We ran r²SCAN on HgCu2GeSe2S2 (space group Fmm2) and found that its computed bandgap energy is 0.22 eV. When CuGe2As3 (space group Cc) is calculated with r²SCAN, the magnetic moment per atom is 0.00 μ_B/atom. When Fe3Se8 (space group R-3) is calculated with r2SCAN+rVV10, the D_calc is 6.69 g cm⁻³, the energy above the lowest-energy combination of other phases is 49 meV/atom and the E_coh per atom is 3.54 eV atom⁻¹. When the (1-11) surface plane of P4O7Se (space group P-1) is calculated with r2SCAN+rVV10, the surface energy σ is 0.14 J/m^2. When AgCa (space group Cmcm) is calculated with r²SCAN, the bulk modulus B is 38 GPa. We ran r2SCAN+U+rVV10 on CoPO4 (space group Cc) and found that its D_calc is 2.88 g cm⁻³ and its energy above the lowest-energy combination of other phases is 104 meV/atom. When ThMn4Cu3O12 (space group Im-3) is calculated with r²SCAN, the D_calc is 7.02 g cm⁻³, the energy above the lowest-energy combination of other phases is 3 meV/atom, the E_coh per atom is 5.23 eV atom⁻¹ and the DOS(E_F) is 0.21 per eV per atom. We ran r²SCAN on L10 FePd (space group P4/mmm) and found that its largest local moment is 3.26 μB, its magnetization is 1.49 T, its unsigned degree of spin polarisation at E_F is 58.9 % and its E(lowest non-FM order) − E(FM) is 88 meV per magnetic atom. As measured, it has an ordered moment of 3.01 μB (for Fe, extrapolated from room temperature to 0 K, by neutron diffraction). As measured, FePd (L1_0, P4/mmm) has a saturation magnetisation of 1.382 T (298 K). When ScRbO2 (space group P63/mmc) is calculated with r²SCAN, the formation energy is -2.94 eV atom⁻¹. When ordered Hg0.5Zn0.5Se0.5S0.5 (space group R3m) is calculated with r2SCAN+rVV10, the rigidity modulus is 20 GPa and the Young's modulus E is 54 GPa. When Pd5Se2 (space group C2/c) is calculated with r²SCAN, the cell volume per atom is 16.4 Å³ per atom. We ran r2SCAN+U on inverse spinel Ga2MgO4 (space group Imma) and found that its formation energy is -2.47 eV atom⁻¹.